DFT results

We ran DFT (r2SCAN) on Ca2MgPtAl3Ge2 (Amm2, orthorhombic) and found that its volume per atom is 19.2 Å³/atom. When Sc5In2Bi2 (Cmce, orthorhombic) is calculated with r²SCAN+rVV10, the volume per atom is 24.6 Å³/atom. When L21 Ni2HfSn is calculated with DFT (r2SCAN), the volume per atom is 15.1 Å³/atom. When it is measured, the volume is 15.19 Å³/atom (diffraction). We ran DFT (r2SCAN) on Sr2Au5Al3 (Ibam, orthorhombic) and found that its volume per atom is 21.6 Å³/atom. We ran r²SCAN+rVV10 on AuTa2Se6 (C2/m, monoclinic) and found that its volume per atom is 22.8 Å³/atom. We ran DFT (r2SCAN) on SrCaNp2O8 (P2/c, monoclinic) and found that its volume per atom is 13.4 Å³/atom. We ran DFT (r2SCAN) on Ca3ZrPd4 (P4/mmm, tetragonal) and found that its volume per atom is 21.0 Å³/atom. When Co8Rh (I4/mmm, tetragonal) is calculated with DFT (r2SCAN), the volume per atom is 11.3 Å³/atom. We ran r²SCAN+rVV10 on C16H20Br6N6O2Re (P-1, triclinic) and found that its volume per atom is 12.0 Å³/atom. We ran DFT (r2SCAN) on Y2Co4GaGe3 (P-4m2, tetragonal) and found that its volume per atom is 15.8 Å³/atom. We ran DFT (r2SCAN) on K5InMo4O16 (C2/c) and found that its volume per atom is 16.3 Å³/atom. Measurements on K5InMo4O16 (Cc) find a volume of 16.25 Å³/atom (diffraction). When Fe4NiIrSi2 (P-4m2, tetragonal) is calculated with DFT (r2SCAN), the volume per atom is 11.7 Å³/atom. We ran DFT (r2SCAN) on Cu3O2(SO4) (P21, monoclinic) and found that its volume per atom is 11.1 Å³/atom. When Zr2Fe3Al (P63/mmc) is calculated with DFT (r2SCAN), the volume per atom is 15.3 Å³/atom. When KMg2AlF8 (C2/m, monoclinic) is calculated with DFT (r2SCAN), the volume per atom is 13.2 Å³/atom. We ran DFT (r2SCAN) on La4NiAg (P21/m, monoclinic) and found that its volume per atom is 30.3 Å³/atom. We ran DFT (r2SCAN) on Sc4SnCBi (Cmcm, orthorhombic) and found that its volume per atom is 21.5 Å³/atom. We ran DFT (r2SCAN) on HfTiZnC (R3m, rhombohedral) and found that its volume per atom is 14.8 Å³/atom. When NiCoSe6 (P-1, triclinic) is calculated with DFT (r2SCAN), the volume per atom is 19.8 Å³/atom. When NaMo2O2Cl6 (C2/m, monoclinic) is calculated with r²SCAN+U+rVV10, the volume per atom is 21.1 Å³/atom. We ran DFT (r2SCAN) on Zr5BBi3 (P63/mcm, hexagonal) and found that its volume per atom is 21.3 Å³/atom. When NiRuZnAl (F-43m, cubic) is calculated with DFT (r2SCAN), the volume per atom is 12.5 Å³/atom. When NaTl2TiBr6 (P-1, triclinic) is calculated with r²SCAN+U+rVV10, the volume per atom is 30.1 Å³/atom. When PuZn2P2 (P-3m1, trigonal) is calculated with DFT (r2SCAN), the volume per atom is 18.8 Å³/atom. When Ca3SbTe (Cmce, orthorhombic) is calculated with r²SCAN+rVV10, the volume per atom is 31.7 Å³/atom. When Pd2Au6Sn (P42/mnm, tetragonal) is calculated with DFT (r2SCAN), the volume per atom is 17.4 Å³/atom. When Zr2MnZn (P4/mmm) is calculated with DFT (r2SCAN), the volume per atom is 18.7 Å³/atom. We ran r²SCAN+U on Tm2Cu2O5 (Pna21, orthorhombic) and found that its volume per atom is 12.5 Å³/atom. In experiments on Tm2Cu2O5 (Pna21), the volume is 12.75 Å³/atom (diffraction). We ran DFT (r2SCAN) on LaSc2 (P-3m1, trigonal) and found that its volume per atom is 28.6 Å³/atom. When RbTlGeOSeS (C2/m, monoclinic) is calculated with r²SCAN+rVV10, the volume per atom is 26.5 Å³/atom. When Sr3Ga2Al (P21/c, monoclinic) is calculated with DFT (r2SCAN), the volume per atom is 30.4 Å³/atom. When PbCu(SO4)(OH)2 (P21/m, monoclinic) is calculated with r²SCAN+U+rVV10, the volume per atom is 11.1 Å³/atom. Measurements on PbCu(SO4)(OH)2 (P21/m) find a volume of 11.35 Å³/atom (diffraction).